Computed values

## filled skutterudite LaRu₄Sb₁₂
BLYP results
elastic stiffness c33: 154 GPa
elastic stiffness c44: 35.3 GPa
elastic stiffness c66: 35.3 GPa

## CsInTe₂ (space group #15)
revPBE+D3 results
remark: it relaxed far from the starting structure
atomic volume: 42.2 A^3/atom
observed: volume 42.56 Å³/atom (293 K, diffraction)

## α-iron tetraphosphide
rVV10 results
ΔH_f: -0.34 eV/atom

## Tl2O3 (space group Ia-3)
r2SCAN+D4 results
atomic volume: 14.8 A^3/atom
observed: volume 14.61 Å³/atom (diffraction)

## gallium(III) antimonide
BLYP results
ΔH_f: -0.21 eV/atom
observed: formation enthalpy -41.9 kJ/mol

## disodium oxide (space group #225)
SCAN results
ΔH_f: -1.40 eV/atom
observed: formation enthalpy -414.22 kJ/mol (298.15 K)

## zinc blende beryllium sulphide, on the r2SCAN structure
B3LYP results
theoretical minimum direct band gap: 7.26 eV

## Ba6Al4(B6O13)(B6O14)(BO3)2 (space group P-1)
optB88-vdW results
theoretical band gap: 4.57 eV

## chromium monoarsenide (space group #62)
HSE06+D3 results
μ_spin(Cr): 2.98 μ_B
μ_spin(As): 0.00 μ_B
observed: ordered moment 1.7 μB (orthorhombic MnP-type, powder, for Cr, neutron diffraction)

## TaMn₂ Laves phase
rev-vdW-DF2 results
atomic volume: 12.9 A^3/atom
observed: volume 13.26 Å³/atom (diffraction)

## 2H-tin(IV) sulfide
DFT-r2SCAN results
remark: the highest of several in any direction
ω_LO(Γ): 357 cm^-1

## dicalcium cuprate (space group #71)
vdW-DF-cx results
elastic stiffness c33: 276 GPa
elastic stiffness c44: 104 GPa
elastic stiffness c66: 41.6 GPa

## Mg₂Cu (space group #70)
rev-vdW-DF2 results
unit-cell parameter a: 5.250 Å
b-axis lattice constant: 8.995 Å
c lattice constant: 18.245 Å
observed: a = 5.29, c = 18.33 Å (on the paper's own axes)

## orthorhombic LuFeO₃
rVV10 results
remark: in its own antiferromagnetic order
net magnetization: 0.00 μB per atom
observed: saturation moment per atom 0.0108 μB (orthoferrite, in a saturating field, weak ferromagnetic moment of canted antiferromagnet)

## tetragonal lead(II) tungstate
HSEsol results
atomic volume: 14.7 A^3/atom
observed: volume 14.91 Å³/atom (1 K, diffraction)

## RhPb (space group P6/mmm)
DFT-r2SCAN results
unit-cell parameter a: 5.705 Å
c lattice constant: 4.458 Å
observed: a = 5.678, c = 4.428 Å (diffraction)